Calculated properties

Calculations on Er2Hf2O7 (space group Fd-3m, no. 227) with r2SCAN, harmonic yield a lowest zone-center optical phonon frequency from r2SCAN (imaginary modes shown as negative) of 29 1/cm, a largest vibrational wavenumber at the Brillouin-zone centre (r2SCAN, LO shift omitted) of 808 1/cm, a lowest cell-doubling phonon frequency (r2SCAN, negative if imaginary) of 30 1/cm, a r2SCAN most negative phonon frequency (0 if no imaginary modes) of 0 1/cm, a highest phonon frequency calculated with r2SCAN of 814 1/cm and a ⟨ωph⟩ (r2SCAN) of 320 1/cm. Calculations on Ti5CuSn3 (space group P63/mcm, no. 193) with PBEsol yield a total magnetic moment per atom of 0.0 μB/atom. Calculations on Nd3SbTe2 (space group Immm, no. 71) with r2SCAN yield a volume per atom of 32 Å³ per atom. Calculations on Ca2HgZnS4 (space group I-42m, no. 121) with r2SCAN yield a volume per atom of 26 Å³ per atom. With r2SCAN, we obtain for the (20-21) surface of hcp La (space group P63/mmc) a work function Φ of 2.9 eV. When La (α, hexagonal, P63/mmc) is measured, the work function is 3.5 eV. With r2SCAN, we obtain for the (0001) surface of La5CuPb3 (space group P63/mcm) a specific surface energy of 0.8 J/m2. Calculations on BaLa2MgO5 (space group I4/mcm, no. 140) with r2SCAN yield a volume per atom of 15 Å³ per atom. Calculations on a neutral Bi vacancy in Bi4GeTe7 (space group P-3m1) with r2SCAN+rVV10 yield a vacancy-induced change in total magnetic moment of 0.00 μB. Calculations on MoGa2 (space group Cmcm) with r2SCAN yield a shear modulus of elasticity of 107 GPa and an elastic modulus (E) of 264 GPa. With r2SCAN, we obtain for the (010) surface of MoP2 (space group Cmc21) a specific surface energy of 1.4 J/m2. Calculations on Tb2Ni2Al (space group Cmmm) with r2SCAN (remark: 4f moments left out) yield a total magnetic moment per atom of 0.0 μB/atom. With RPBE, we obtain for a (116) slab of Ca2Pt7InAs3 (space group I-4m2, no. 119) (remark: on (116)) a DFT-RPBE O2 dissociation barrier starting from the gas-phase molecule of 0.00 eV. With r2SCAN, we obtain for ScMoGe (space group I4/mmm) a shear modulus of elasticity of 44 GPa and an elastic modulus (E) of 118 GPa. Calculations on Mn2P5O16 (space group P2/c) with r2SCAN yield an elongation of the Wulff shape of 1.01, a particle flatness (Wulff model) of 1.14, a fractional area of the dominant set of symmetry-equivalent faces on the Wulff polyhedron of 42 %, an area-weighted mean surface energy from the Wulff construction of 0.617 J/m2, a formation energy of a 5 nm nanoparticle of -2.168 eV per atom and a sphericity of the equilibrium crystal shape of 0.88. Calculations on SrAg6O4 (space group Pnna, no. 52) with r2SCAN yield a shear modulus of elasticity of 16 GPa and an elastic modulus (E) of 44 GPa. With the study of adsorption in BEEF-vdW (on RPBE's structures), we obtain for a (001) slab of Co4Ga3Ge (space group P4/mmm, no. 123) a BEEF-vdW ensemble uncertainty in the H adsorption energy of 0.07 eV, a standard deviation σ_BEEF of the binding energy of adsorbed CO of 0.15 eV and a σ_BEEF-vdW(ΔE_ads(H) − ΔE_ads(CO)) of 0.11 eV. With r2SCAN, we obtain for LaAgSb2 (space group P4/nmm) an energy cost of the most favourable interchange of two atoms of different species of 2.31 eV. With HSE06+D3, we obtain for BiTeO4 (space group Cc, no. 9) a volume per atom of 14 Å³ per atom. Calculations on the (11-1) surface of Sr6P3N (space group P21/c) with r2SCAN (remark: may be polar) yield a specific surface energy of 0.7 J/m2. Calculations on GdPb (space group P4/mmm, no. 123) with r2SCAN yield a shear modulus of elasticity of 19 GPa and an elastic modulus (E) of 52 GPa. With r2SCAN, we obtain for Y2MoO6 (space group C2/c, no. 15) a calculated Eg^dir of 2.40 eV. Calculations on CaAs3 (space group C2/m, no. 12) with HSE06 yield a calculated electronic band gap of 0.1 eV. When CaAs3 (triclinic CaP3-family structure, P-1) is measured, the band gap is 0.17 eV (single crystal, magneto-infrared reflectivity). Calculations on LuMoO4 (space group C2/c, no. 15) with r2SCAN+rVV10 yield a formation energy of -2.9 eV per atom. Calculations on spinel Ni2GeO4 with r2SCAN+U yield a maximum local moment m_max of 1.70 μB, a Js of 0.00 T and a magnetic energy difference ΔE = E_other − EFM (lowest-energy other order) of -3 meV per magnetic atom. When Ni2GeO4 (Fd-3m) is measured, the ordered moment is 2.2 μB (spinel, for Ni, neutron diffraction). With RPBE, we obtain for a (010) slab of NbPtTe5 (space group Cmcm, no. 63) an adsorption energy of atomic oxygen at the GGA-RPBE level of 1.414 eV, a RPBE adsorption energy of OOH of 4.69 eV and a difference in adsorption energy (O minus OOH) calculated with the RPBE functional of -3.28 eV. Calculations on a (100) slab of Pr3NSe3 (space group Pnma, no. 62) with band alignment in G0W0 (on r2SCAN's bands) (remark: 4f levels left out) yield a G0W0 ionization potential of 5.67 eV, an EA (G0W0) of 3.57 eV, an energy barrier for hole injection from silicon at the most stable face in one-shot GW of -0.26 eV, a G0W0 min(CBO, VBO) vs. Si of -0.26 eV and an electron barrier height Φe from silicon at the most stable surface calculated with G0W0 of 1.05 eV. With r2SCAN, we obtain for a (010) slab of Cs10As2S8BrCl3 (space group Cm, no. 8) (remark: perhaps lowered by a distortion) a specific surface energy of 0.3 J/m2. With r2SCAN+rVV10, we obtain for a (110) slab of zinc-blende MgTe a CBM depth below vacuum (semi-local functional) of 3.02 eV and an IE (semilocal DFT) of 6.12 eV. With HSE06, we obtain for Mg2HgZnSe4 (space group I-42m) a total magnetic moment per atom of 0.0 μB/atom. Calculations on Co4B3 (space group C2/c, no. 15) with r2SCAN yield a bulk modulus B of 261 GPa. Calculations on a (101) slab of NaBa4Ga2B8O18Br3 (space group P42nm, no. 102) with r2SCAN yield a specific surface energy of 0.8 J/m2. With r2SCAN+rVV10, we obtain for As2Te2Se (space group R-3m, no. 166) a formation energy of -0.1 eV per atom.